According to r²SCAN+rVV10, rubidium iron molybdate in P-3m1 has a calculated direct gap Eg^dir of 2.15 eV.

According to r²SCAN0, CdCl2-type nickel diiodide has a calculated direct gap Eg^dir of 3.98 eV. Experiment gives NiI2 (P-3m1) a band gap of 2.03 eV (film, 1 layer, 2 K, scanning tunnelling spectroscopy).

At the DFT (PBEsol) level, kesterite CZGS in I-4 shows a calculated direct gap Eg^dir of 0.61 eV. In the lab, Cu2ZnGeS4 (I-4) shows a band gap of 2.11 eV (10 K, optical transmission).

According to r²SCAN+D4, zinc phosphorus trisulfide in C2/m has a calculated direct gap Eg^dir of 2.86 eV.

According to r²SCANh, Tl3AsS4 in Pnma has a calculated direct gap Eg^dir of 2.56 eV. Experiment gives it a band gap of 1.8 eV.

At the G₀W₀@r²SCAN level, Cs2In2(Te4O10)(TeO3)2 in P-1 (structure from r2SCAN relaxation) shows a calculated direct gap Eg^dir of 5.26 eV.

At the B3LYP level, Ca2Mg5Si8O22(OH)2 in C2/m shows a calculated direct gap Eg^dir of 7.08 eV.

According to r²SCAN+D4, Pb4V2O4(Se2O5)(SeO3)4 in Fdd2 has a calculated direct gap Eg^dir of 2.52 eV.

According to HSEsol, α-beryllia has a calculated direct gap Eg^dir of 9.68 eV. Measurements on it find a band gap of 10.59 eV (ground-state structure, not zinc-blende).

According to r²SCAN0, manganese bismuth telluride in R-3m has a calculated direct gap Eg^dir of 2.12 eV. Measurements on Bi2MnTe4 (R-3m) find a band gap of 0.17 eV (single crystal, 30 K, infrared interband onset).

At the r2SCAN meta-GGA level, CCoTS in I-42m shows a calculated direct gap Eg^dir of 0.74 eV.

At the B3LYP level, RbSc(SeO3)2 in P63mc (structure from r2SCAN relaxation) shows a calculated direct gap Eg^dir of 6.23 eV. In the lab, it shows an optical gap of 4.9 eV (298 K, UV-vis diffuse reflectance).